Computed values

| compound | symmetry | measured | theory | atomic volume [Å3/atom] |
|---|---|---|---|---|
| RbCuC2 | P4_2/mmc | volume = 25.13 Å³/atom (diffraction) | HSE06 | 26.0 |